- barium strontium sulfide BaSr₃S₄ (Pm-3m, No. 221): r2SCAN meta-GGA m_e* 0.43 m₀
- rock-salt NaBr: rSCAN cell volume per atom 26.3 Å3/atom; vs observed: volume 26.64 Å³/atom (diffraction)